Calculated properties

Q: What does DFT (LDA) give for a 2D form of CrPS4 [C2/m] (1 layer)?
A: The ionization potential is 5.77 eV.

Q: What does PW91 give for the (11-20) surface of wurtzite InN [P63mc] (7.1 Å film)?
A: The computed smallest direct gap is 0.700 eV.
Measurements on bulk InN (P63mc) find a band gap of 0.7 eV (approximate).

Q: What does DFT-PBEsol give for the (100) surface of CoNiCu [C2/m] (6.1 Å film)?
A: The work function is 5.25 eV.

Task: estimate the SevenNet-0 (machine-learned potential) result for SrLa [P-6m2].
Answer: elastic constant C44 2.89 GPa, Poisson's ratio (Hill average) 0.377, longitudinal speed of sound in a polycrystal 2.422 km/s, transverse speed of sound in a polycrystal 1.076 km/s and elastic Debye temperature 101.9 K

Task: estimate the DFT-PBEsol result for the (11-20) surface of PdNiBi2 [P-3m1] (8.4 Å film).
Answer: density of states within about 0.2 eV of the Fermi level 0.587 states/eV per atom

Task: estimate the DFT-PBEsol result for the (001) surface of PdSi [P213] (9.8 Å film).
Answer: work function 4.67 eV

Task: estimate the DFT-PBE result for a 2D form of 2H-CdI2 (1 layer).
Answer: electron effective mass 0.47 m_e

Q: What does DFT-PBEsol give for the point defect C(i)⁰ in CoTe2 [Pnnm] (24-atom cell)?
A: The density of states within about 0.4 eV of the Fermi level is 0.685 states/eV per atom.

Q: What does DFT-r2SCAN give for the (010) surface of Ti2HfCN2 [Imm2] (8.7 Å film)?
A: The surface energy is 1.57 J/m2.

Task: estimate the vdW-DF result for the (11-20) surface of SiC [P-6m2] (9.3 Å film).
Answer: ionization potential 5.10 eV
As measured, SiC (phase not stated) has an ionisation energy of 6.5 eV (approximate value).

Q: What does MACE-MPA-0 (machine-learned potential) give for LaScNb2O8 [C2]?
A: The shear modulus (Hill average) is 40.44 GPa, the Young's modulus (Hill average) is 109.6 GPa, the Poisson's ratio (Hill average) is 0.355, the longitudinal speed of sound in a polycrystal is 5.793 km/s, the transverse speed of sound in a polycrystal is 2.747 km/s and the elastic Debye temperature is 392.8 K.

Task: estimate the DFT (LDA) result for the (110) surface of zinc-blende GaSb [F-43m] (17.6 Å film) (remark: doubtful: it includes the strain energy of another functional's geometry).
Answer: surface energy 0.66 J/m2

Task: estimate the PET-MAD-S 1.6 (machine-learned potential) result for rock-salt MgSe.
Answer: volume 20.5 Å³/atom

Task: estimate the DFT-PBE result for a film with its surfaces parallel to the (001) planes of Pt2Ni3Cu (about 12 Å thick ({101} on the underlying tetragonal axes), with Co for the outermost Ni).
Answer: computed band gap 0.00 eV

Q: What does DFT-PBE give for the point defect V(Hf)⁰ in Hf2CN [R-3m] (28-atom cell)?
A: The density of states within about 0.4 eV of the Fermi level is 0.154 states/eV per atom.

Q: What does PET-MAD-S 1.6 (machine-learned potential) give for the point defect V(Se)⁰ in NaCuSe [P4/nmm] (24-atom cell, from the pure elements)?
A: The formation energy is 2.97 eV.

Task: estimate the MACE-MPA-0 (machine-learned potential) result for the point defect V(Al)⁰ (site 6 of 7) in GaAl7N8 [Cm] (32-atom cell, from the pure elements).
Answer: formation energy 8.84 eV

Task: estimate the DFT-PBEsol result for the point defect H(i)⁰ in GaAlO3 [R32] (40-atom cell, from the pure elements).
Answer: formation energy 3.20 eV

Task: estimate the DFT (LDA) result for the point defect P(As) in Ca2AsH [P4/mmm] (1 in 8).
Answer: computed gap between filled and empty levels 0.000 eV

Task: estimate the CHGNet 0.3.0 (machine-learned potential) result for alpha-NaVO3 [C2/c].
Answer: volume 15.1 Å³/atom
When NaVO3 (Cc) is measured, the volume is 13.74 Å³/atom (diffraction).

Task: estimate the DFT-HSE06 result for the point defect Bi(W) in 2H-WSe2 (1 in 8) (remark: doubtful: the step to a band edge, which was taken from another method's bands, may not hold here).
Answer: computed gap between filled and empty levels 0.000 eV

Q: What does DFT (LDA) give for the (110) surface of ZrSi2 [Cmcm] (3.6 Å film) (remark: doubtful: it includes the strain energy of another functional's geometry)?
A: The surface energy is 2.19 J/m2.

Q: What does DFT-PBEsol give for the (11-20) surface of PtAu [P-6m2] (4.2 Å film)?
A: The surface energy is 1.81 J/m2.

Q: What does DFT-PBE give for the (100) surface of InAg3 [I4/mmm] (8.4 Å film)?
A: The work function is 4.18 eV.